Calculated properties

r²SCAN run on intermetallic SrBaAgBi in F-43m finished: shear modulus (VRH average) = 18.63 GPa, Young's modulus (Voigt–Reuss–Hill average) = 46.76 GPa, elastic stiffness c11 = 63.55 GPa, elastic stiffness c12 = 15.89 GPa, elastic stiffness c44 = 15.80 GPa
MACE-MPA-0 (machine-learned potential) run on lanthanum cobalt silicide (LaCoSi3) in Fmm2 finished: mean atomic volume = 17.0 Å³/atom
OFR2 run on delta-HfN finished: mean atomic volume = 11.4 Å³/atom; vs observed: volume = 11.53 Å³/atom (diffraction)
GGA-PBEsol run on zinc cadmium telluride (ZnCdTe2) in P-4m2, 2/2 SL finished: directionally averaged lattice thermal conductivity κ_L at 300 K = 4.858 W m⁻¹ K⁻¹, κ_L (⊥ c, 300 K) = 5.305 W m⁻¹ K⁻¹, c-axis κ_lat at 300 K = 3.965 W m⁻¹ K⁻¹, isotropic average of the lattice thermal conductivity tensor at 300 K in the absence of isotopic disorder = 4.955 W m⁻¹ K⁻¹; vs observed: Cd0.5Zn0.5Te (alloy, F-43m): thermal conductivity = 2.473 W/(m K) (295 K, photopyroelectric diffusivity and effusivity)
r²SCAN run on YInSc2Al2N6 in Cm finished: electron effective mass = 0.46 m0
rVV10 run on ZrTeHBr in R3m finished: calculated minimum direct band gap = 1.640 eV
GGA-PBEsol run on intermetallic Cd3Cu in Pmm2, fixed Ag3Cu cell finished: density of states N(E) averaged over approximately E_F ± 0.2 eV = 0.222 states/eV per atom, isotropically averaged Drude plasma energy = 8.689 eV, orientationally averaged ρλ figure of merit = 9.526 10⁻¹⁶ Ω m²
GGA-PBEsol run on intermetallic Ru6ZnGaSn4 in P6/mmm finished: lowest Γ-point phonon frequency excluding acoustic modes (imaginary reported as negative) = -107.3 1/cm
r2SCAN+SOC run on intermetallic Ta3Ga4 in Immm finished: mean atomic volume = 16.1 Å³/atom
HSE run on HfSi2C3 in Imm2 finished: mean atomic volume = 12.0 Å³/atom
GGA-PBEsol run on calcium yttrium sulfide (Ca2YS3) in P-3m1, under uniaxial strain of -1.5% in the [0001] direction (remark: without LO-TO splitting) finished: ω_max(Γ) = 309 1/cm
r2SCAN+SOC run on Hf2BC in Amm2 finished: mean atomic volume = 12.1 Å³/atom
HSE run on Al4Ga2Sb5As in R3 finished: density = 4.597 g/cm3, average nearest-neighbour interatomic distance = 2.578 Å, lattice parameter a = 7.419 Å, unit cell dimension c = 21.17 Å, mean nearest-neighbour (NN) distance of antimony for a coordination number of 4 = 2.659 Å, mean nearest-neighbour (NN) distance of arsenic for a coordination number of 4 = 2.498 Å
PET-OMat-S (machine-learned potential) run on magnesium cadmium mercury telluride (Mg2Cd3HgTe6) in P3m1 finished: mean atomic volume = 35.8 Å³/atom
AM05 run on barium niobium gold arsenide (BaNbAuAs2) in I-4m2, fixed BaNbNiAs2 cell finished: density of states N(E) averaged over approximately E_F ± 0.2 eV = 0.892 states/eV per atom
r²SCAN run on molybdenum gallium oxide (MoGaO3) in P2_1/m (remark: not the ground state) finished: mean atomic volume = 12.8 Å³/atom